Simulation summary

Within SevenNet-l3i5 (machine-learned potential), Co2BC (space group P-6m2) (remark: without LO-TO splitting) is found to have an ω_max(Γ) of 727 1/cm.

Within MACE-MPA-0 (machine-learned potential), Nb4C5 (space group I4/m) (remark: without LO-TO splitting) is found to have an ω_max(Γ) of 602 1/cm.

Ni3CoCa8 (space group Pm) was studied in PET-OMat-S (machine-learned potential) (remark: without LO-TO splitting), where its ω_max(Γ) equals 285 1/cm.

Within PET-OMAD-S (machine-learned potential), Al3B4N5As2 (space group Imm2) (remark: without LO-TO splitting) is found to have an ω_max(Γ) of 991 1/cm.

Ba6MgHg (space group I4/mmm) was studied in HSE03 (remark: without LO-TO splitting), where its ω_max(Γ) equals 146 1/cm.

Zn3SbI3 (space group Pm) was studied in PET-OMat-S (machine-learned potential) (remark: without LO-TO splitting), where its ω_max(Γ) equals 231 1/cm.

Co2IrGeSi2 (space group Amm2) was studied in PET-OMat-S (machine-learned potential) (remark: without LO-TO splitting), where its ω_max(Γ) equals 318 1/cm.

Within HSE06+D3, CBrN (space group P4/nmm) (1.5 GPa) (remark: without LO-TO splitting) is found to have an ω_max(Γ) of 2334 1/cm. Measurements on CBrN (Pmmn) at ambient pressure find a highest zone-centre phonon of 2190 cm⁻¹ (polycrystal, 78 K, Raman).

Within DFT-PBEsol, Cd4Pd4La3 (space group Immm) (remark: without LO-TO splitting) is found to have an ω_max(Γ) of 174 1/cm.

Cu6YLaCa (space group P6/mmm) was studied in PET-OMat-S (machine-learned potential) (remark: without LO-TO splitting), where its ω_max(Γ) equals 222 1/cm.

NbW4Mo5 (space group P4/mmm) was studied in DFT-PBEsol (remark: without LO-TO splitting), where its ω_max(Γ) equals 269 1/cm.

Within DFT-PBEsol, antiperovskite Ba3SnO (space group Pm-3m) (+3% uniaxial strain along [001]) (remark: without LO-TO splitting) is found to have an ω_max(Γ) of 176 1/cm.

Within PET-MAD-S 1.6+D3(BJ) (machine-learned potential), CO2 (space group Pbcn) (-0.75% biaxial strain in the (100) plane) (remark: without LO-TO splitting) is found to have an ω_max(Γ) of 2320 1/cm. Experimentally, CO2 (alpha-CO2 (cubic), Pa-3) has a highest zone-centre phonon of 2344 cm⁻¹ (film, 65 K, infrared transmission spectroscopy).

Within DFT-PBEsol, CsCl3 (space group R-3m) (remark: without LO-TO splitting) is found to have an ω_max(Γ) of 273 1/cm.

Within DFT-PBEsol, Pt5La2Si2 (space group P4/mmm) (remark: without LO-TO splitting) is found to have an ω_max(Γ) of 349 1/cm.

Ba3SrFe2Se9 (space group P3m1) was studied in DFT-r2SCAN (remark: not the ground state; without LO-TO splitting), where its ω_max(Γ) equals 210 1/cm.

Pt2WTiSi4 (space group P2/m) was studied in PET-OMat-S (machine-learned potential) (remark: without LO-TO splitting), where its ω_max(Γ) equals 402 1/cm.

MgZn2WN4 (space group I-42m) was studied in PET-MAD-S 1.6 (machine-learned potential) (remark: without LO-TO splitting), where its ω_max(Γ) equals 843 1/cm.

Pb3MgSe2Te2 (space group R3m) was studied in GFN1-xTB (tight binding) (remark: without LO-TO splitting), where its ω_max(Γ) equals 222 1/cm.

indium(III) nitride (InN) (+2.25% biaxial strain parallel to (0001), zero out-of-plane strain) was studied in DFT (LDA) (remark: without LO-TO splitting), where its ω_max(Γ) equals 548 1/cm. Experimentally, InN (F-43m) has a highest zone-centre phonon of 457 cm⁻¹ (film, Raman scattering).

BaCr3O4 (space group Cmmm) was studied in PET-OMat-S (machine-learned potential) (remark: not the ground state; without LO-TO splitting), where its ω_max(Γ) equals 609 1/cm.

C4H6Se (space group C2/c) was studied in rVV10 (remark: without LO-TO splitting), where its ω_max(Γ) equals 3048 1/cm.

InYSr2Te4 (space group P2/m) was studied in PET-OMat-S (machine-learned potential) (remark: without LO-TO splitting), where its ω_max(Γ) equals 155 1/cm.

Within HSE06+D3, C8H4As2 (space group P21/c) (4 GPa) (remark: without LO-TO splitting) is found to have an ω_max(Γ) of 3220 1/cm.